At the hybrid DFT (HSE06) level, MgZnP (C2/m) shows a calculated smallest direct gap of 1.593 eV.
According to DD-PBE0, famatinite In0.25Ga0.75As (under 3 GPa pressure) has a calculated smallest direct gap of 0.858 eV. Experiment gives In0.25Ga0.75As (alloy, F-43m) a band gap of 1.18 eV (film, strained on GaAs, optical measurement).
At the hybrid DFT (HSE06) level, K4AuHCl2 (P2/m) shows a calculated smallest direct gap of 3.478 eV.
According to hybrid DFT (HSE06), NbRu2Al (Fm-3m) (under uniaxial strain of -0.8% in the [001] direction) (remark: doubtful) has a calculated smallest direct gap of 0.517 eV.
According to evGW0@r²SCAN, MgSc2ZrO6 (R3) has a calculated smallest direct gap of 7.105 eV.
According to DFT-PBEsol, Pb3O4 (red lead) (Pbam) (-0.75% isotropic strain within the (100) plane) has a calculated smallest direct gap of 1.574 eV.
According to PBEsol+D3(BJ), Ga2AlP2As (P3m1) (+3.6% isotropic strain within the (0001) plane) has a calculated smallest direct gap of 0.811 eV.
At the DFT (LDA) level, LiH (lithium hydride) (R3m) (-3% isotropic strain within the (0001) plane) shows a calculated smallest direct gap of 2.901 eV.
At the GW (G₀W₀@r²SCAN) level, In2Si2O7 (C2/m) (-2.4% uniaxial strain along [010]) shows a calculated smallest direct gap of 5.446 eV.
According to HSE12s, 2H-barium nickelate (-0.75% isotropic strain within the (10-10) plane) has a calculated smallest direct gap of 3.519 eV.
At the hybrid DFT (HSE06) level, Li2ZnGeS4 (I-42m) shows a calculated smallest direct gap of 3.385 eV. Experimentally, Li2ZnGeS4 (β, monoclinic, Pc) has a band gap of 3.49 eV.
At the hybrid DFT (HSE06) level, In3Ga2AlAs6 (P3m1) shows a calculated smallest direct gap of 0.740 eV.
According to OFR2, marcasite-type ruthenium diantimonide (remark: doubtful: the gap is so narrow that the bands may be crossed or inverted) has a calculated smallest direct gap of 0.539 eV. When it is measured, the smallest direct gap is 0.79 eV (orthorhombic marcasite-type, single crystal, along c, infrared reflectivity).
At the hybrid DFT (HSE06) level, CsIrO2 (R-3m) shows a calculated smallest direct gap of 3.359 eV.
According to RS-DDH, tetragonal barium yttrium tantalate has a calculated smallest direct gap of 5.758 eV. In the lab, Ba2YTaO6 (Fm-3m) shows a band gap of 4.6 eV (powder, diffuse reflectance).
At the hybrid DFT (HSE06) level, LiCuGa2Se2S2 (C2) (+1.2% isotropic strain within the (010) plane) shows a calculated smallest direct gap of 2.493 eV, an energy relative to the unstrained cell of 1.251 meV/atom and a mean in-plane stress, positive in tension of 0.783 GPa.
At the r²SCAN+rVV10 level, Rb2PbCd2Se4 (C2/m) (under uniaxial strain of +3% in the [010] direction) shows a calculated smallest direct gap of 2.198 eV.
According to DFT-PBEsol, K4CdP2 (R-3m) has a calculated smallest direct gap of 0.989 eV.
At the hybrid DFT (HSE06) level, ZnO (zinc oxide) (P3m1) shows a calculated smallest direct gap of 2.393 eV. Experimentally, ZnO (P63mc) has a band gap of 3.2 eV (bulk).
At the DFT (r2SCAN) level, BaZnO2 (Cmcm) (-1.5% biaxial strain in the (001) plane) shows a calculated smallest direct gap of 3.003 eV.
At the hybrid DFT (HSE06) level, NaTlIn2Cl4 (P2/m) shows a calculated smallest direct gap of 2.177 eV.
According to DFT (LDA), Ba2MgCdZn2Se6 (C2/m) (+1.6% biaxial strain in the (010) plane) has a calculated smallest direct gap of 1.770 eV.
At the GW (G₀W₀@LDA) level, 1T-HfS2 (P-3m1) (-4.5% uniaxial strain along [11-20]) shows a calculated smallest direct gap of 2.463 eV.
According to M08-HX, Sn2OBr2 (C2/m) has a calculated smallest direct gap of 5.244 eV.
According to DFT (LDA), AlBN2 (Cm) ((001)-plane biaxial strain: +1.5%, cell clamped out of plane) has a calculated smallest direct gap of 3.394 eV.
At the hybrid DFT (HSE06) level, Rb3TeO3F3 (R3) (in the unit cell of Cs3TeO3F3) shows a calculated smallest direct gap of 4.295 eV.
According to PBEsol+D3(BJ), NaLiZnSiSe4 (Pc) has a calculated smallest direct gap of 2.628 eV.
At the r²SCAN+D3(BJ) level, In3Ga3SSe5 (Cm) (+1.5% isotropic strain within the (001) plane) shows a calculated smallest direct gap of 1.140 eV.
At the r²SCAN+rVV10+SOC level, Sn7STe6 (R-3m) (in the unit cell of Pb7STe6) (remark: doubtful: the gap is so narrow that the bands may be crossed or inverted) shows a calculated smallest direct gap of 0.091 eV.
At the PBEsol+D3(BJ) level, KNaSe (P4/nmm) shows a calculated smallest direct gap of 2.010 eV.
At the HSE12s+SOC level, Pb4SnS3Se2 (Imm2) ((100)-plane biaxial strain: -3%, cell clamped out of plane) shows a calculated smallest direct gap of 0.199 eV, an energy relative to the unstrained cell of 13.06 meV/atom and a mean in-plane stress, positive in tension of -3.343 GPa.
According to hybrid DFT (HSE06), CuAlSTe (Cc) (+3% isotropic strain within the (001) plane) has a calculated smallest direct gap of 2.368 eV.